Benchmark for MgCu4In (F-43m)

Lattice constant a
- calculated, DFT-r2SCAN: 6.986 Å
- lab: 7.059 Å (diffraction)